Computed values

According to PBEsol, Ta3Zn in Pm-3n has a density of 15.12 g/cm³, a mean distance to the nearest neighbour of 2.631 Å, a lattice constant a of 5.112 Å and a mean distance from the Ta site to its 14 nearest neighbours of 2.970 Å.
At the vdW-DF2 level, B19 MoIr in Pmma (+2% biaxial strain in the (001) plane) shows a volume of 16.6 Å³/atom. In experiments on unstrained MoIr (Pmma), the volume is 14.64 Å³/atom (diffraction).
According to HSE06, Zr3Co4Ge4 in Immm has a density of states within about 0.4 eV of the Fermi level of 0.387 states/eV per atom.
At the HSE06 level, ordered SrGa1.5Al0.5 in P-6m2 (remark: doubtful) shows a density of states within about 0.2 eV of the Fermi level of 0.399 states/eV per atom.
At the PET-MAD-S 1.6 (machine-learned potential) level, Ir3In in Pm-3m shows a lowest optical phonon at the zone centre (negative if imaginary) of 73.14 cm⁻¹.
According to PBEsol, LuCu2O4 in I41/a has a volume of 10.4 Å³/atom.
At the PET-MAD-S 1.6 (machine-learned potential) level, AlTlP2 in I-42d shows a lowest optical phonon at the zone centre (negative if imaginary) of 51.75 cm⁻¹.
At the PBEsol level, PbS2 in Pnnm shows a volume of 27.3 Å³/atom.
According to HISS, Na6S2Se in I4/mmm (remark: doubtful) has a hole mass (harmonic mean over directions) of 1.662 m_e.
At the MACE-MPA-0 (machine-learned potential) level, TaVCu6Zn4 in I4/mmm (at 5 GPa) (remark: without LO-TO splitting) shows a highest zone-center phonon frequency of 226 cm-1.
At the PBEsol level, CaZnGeH in P4/nmm (on the lattice of CaNiGeH) shows a density of states within about 0.2 eV of the Fermi level of 0.238 states/eV per atom.
According to SevenNet-l3i5+D3(BJ) (machine-learned potential), BeZnGe2As4 in I-4 has a lowest optical phonon at the zone centre (negative if imaginary) of 70.46 cm⁻¹.